Compound; Symmetry; System; Theory; Remark; Result; observed
As1 B2 In2 N3; Pmm2; -; DFT (PBE); -; mean atomic volume 14.0 Å^3/atom; -
Al3 As2 P1; P3m1; -2.4% (0001) biaxial strain; PBE+D3(BJ); -; mean atomic volume 21.2 Å^3/atom; -
Hf1 S7 Se1 Sn3; P3m1; pressurized to 1.5 GPa; SevenNet-0+D3(BJ) (machine-learned potential); -; mean atomic volume 21.4 Å^3/atom; -
Au1 La1; Cmcm; -; DFT (PBE); -; ΔEf -0.77 eV/atom; -
Ag3 Fe2 Pd3; P4mm; in the Fe₂Co₃Ag₃ lattice; LAK; doubtful; spin polarisation in the vicinity of the Fermi level -60.46 %; -
B2 Co1 Ni3; Fmm2; uniaxial [001] strain of -3%; DFT (PBE); -; mean atomic volume 8.6 Å^3/atom; -
D022 niobium trialuminide; I4/mmm; -; vdW-DF-cx; -; mean atomic volume 15.9 Å^3/atom; -
As2 Ga3 N1; P3m1; uniaxial [0001] strain of -1%; DFT (PBE); -; "unit-cell edge length a 3.817 Å; c 9.287 Å; density 5.287 g/cm^3; average nearest-neighbor distance 2.228 Å; minimum first-shell distance around N 1.955 Å; longest N–X distance (X = first-shell neighbor) 1.955 Å"; -
ordered Mg₀.₅Zn₀.₅O; P3m1; +3% (0001) biaxial strain; r2SCAN meta-GGA; -; calculated minimum direct band gap 1.759 eV; Mg0.5Zn0.5O (alloy, P63mc): band gap = 4.5 eV (film)
Ag4Cu3Al; Pmm2; +2% biaxial strain in the (100) plane; DFT-LDA; -; "DOS near EF (about ±0.2 eV) 0.302 states/eV per atom; E_strain 6.541 meV per atom; average in-plane normal stress (+ tensile, − compressive) 3.724 GPa"; -
In3GaTe4; I422; at 0.5 GPa; DFT-LDA; -; calculated energy band gap 0.00 eV; -
ordered Ge₂.₅Si₀.₅N₄; F4̄3m; -; DFT (PBEsol); -; direction-averaged hole mass mh (harmonic mean) 0.697 m_e; -
Bi1 Cs2 O4 Sb1; C2; C2-type order, 33% pairs of dissimilar atoms; DFT (PBEsol); -; energy per atom referenced to the C2-ordered phase with 100% unlike pairs 0.775 meV per atom; -
Al3 B3 N5 P1; Cm; -; DFT (PBEsol); -; mean atomic volume 10.3 Å^3/atom; -
Ba2 O6 Sb1 V1; Pm; -; r2SCAN meta-GGA; -; "total density of states (TDOS) at EF 0.169 states/eV per atom; spin polarisation in the vicinity of the Fermi level 78.53 %"; -
Ta3NbP4; P3m1; -; r2SCAN meta-GGA; doubtful; DOS near EF (about ±0.2 eV) 0.413 states/eV per atom; -